Calculated properties

Calculations on Ag5As in No. 155 ((0001) biaxial strain, ε = +1.6%) with PET-OMAD-S (machine-learned potential) yield an E_strain of 2.980 meV/atom and a direction-averaged in-plane stress σ_ip (positive for tension) of 2.055 GPa.

Calculations on yttrium fluoride in No. 225 with DFT-PBEsol yield an electron band mass of 0.83 m₀.

Calculations on Nd2NiO4 in No. 139 ((110) biaxial strain, ε = -2%) with PET-OMat-S (machine-learned potential) yield an atomic volume of 13.5 A^3/atom. Experiment gives unstrained Nd2NiO4 (I4/mmm) a volume of 12.96 Å³/atom (diffraction).

With DFT-PBEsol, we obtain for aluminum nitride ((10-10) biaxial strain, ε = +1.6%) an atomic volume of 10.7 A^3/atom. When unstrained AlN (P63mc) is measured, the volume is 10.43 Å³/atom (diffraction).

Calculations on BCFeLu in No. 99 with DFT-r2SCAN yield an electronic DOS in a window of about ±0.2 eV centered on the Fermi energy of 0.465 states/eV per atom, an electron spin polarization in an energy window around E_F of -42.30 % and a largest atomic spin magnetic moment of 1.852 μB.

Calculations on Bi2FeO6Sc in No. 146 with DFT-PBE yield a largest atomic spin magnetic moment of 3.951 μB.

With DFT-PBEsol, we obtain for YGa2InN4 in I-4m2 (on the lattice of YSc2InN4) (remark: doubtful) an electronic DOS in a window of about ±0.2 eV centered on the Fermi energy of 0.033 states/eV per atom.

Calculations on Al4SSe3 in No. 156 (using the Ga4Se3S cell parameters) with PBEsol0 yield a calculated VBM–CBM gap of 2.20 eV.

Calculations on AlFMnO5Sr2 in No. 47 with DFT-r2SCAN (remark: not the ground state) yield a calculated VBM–CBM gap of 0.00 eV.

With optB88-vdW, we obtain for HfS4Sn in No. 164 a calculated minimum direct band gap of 1.667 eV.

With DFT-PBE, we obtain for Al4HfZrC5 in R3m (+1.5% uniaxial strain along [11-20]) an electronic DOS in a window of about ±0.4 eV centered on the Fermi energy of 0.156 states/eV per atom, an E_strain of 2.669 meV/atom and a uniaxial stress (tension positive) of 4.828 GPa.

Calculations on NbO8Ti2V in No. 47 with DFT-PBEsol yield an E_form of -2.80 eV/atom.

Calculations on NbO6RuSr2 in No. 87 with rSCAN yield an electronic DOS in a window of about ±0.2 eV centered on the Fermi energy of 0.318 states/eV per atom, an electron spin polarization in an energy window around E_F of -99.88 % and a largest atomic spin magnetic moment of 0.819 μB.

Calculations on Mg6MnO8 in Fm-3m with DFT-PBEsol yield a magnetic moment of 0.20 Bohr magnetons per atom.

With DFT-r2SCAN, we obtain for BeSeTeZn in No. 156 a θ_D from the mean sound velocity of 306.5 K.

With DFT-r2SCAN, we obtain for BaSrHfTiO6 in Pmmm (remark: doubtful) a harmonic mean of the directional hole effective masses of 1.342 m₀.

With revTPSS, we obtain for Nb2MoVS8 in Pm (remark: doubtful: it includes the strain energy of another functional's geometry) an E_form of -0.71 eV/atom.

With SevenNet-0 (machine-learned potential), we obtain for cadmium telluride an atomic volume of 36.4 A^3/atom. In experiments on it, the volume is 34.01 Å³/atom (diffraction).

With DFT-r2SCAN, we obtain for In6Se7 in No. 11 ((001) biaxial strain, ε = +2.4%) an E_strain of 6.587 meV/atom and a direction-averaged in-plane stress σ_ip (positive for tension) of 1.635 GPa.

With vdW-DF2, we obtain for B7N8Sc in No. 187 an electronic DOS in a window of about ±0.4 eV centered on the Fermi energy of 0.085 states/eV per atom.

Calculations on silver zinc tin sulfide in No. 31 with DFT-r2SCAN yield a θ_D from the mean sound velocity of 227.0 K.

With DFT-PBE, we obtain for Ag2AlSc in No. 225 an E_form of -0.33 eV/atom.

With DFT-PBE, we obtain for monoclinic HfO2 in P21/c a bulk modulus B of 204 GPa. In experiments on it, the bulk modulus is 195 GPa (X-ray diffraction under pressure).

Calculations on NaCl-type tin monosulfide ((001) biaxial strain, ε = -1%) with SevenNet-l3i5 (machine-learned potential) yield an E_strain of 2.214 meV/atom and a direction-averaged in-plane stress σ_ip (positive for tension) of -1.451 GPa.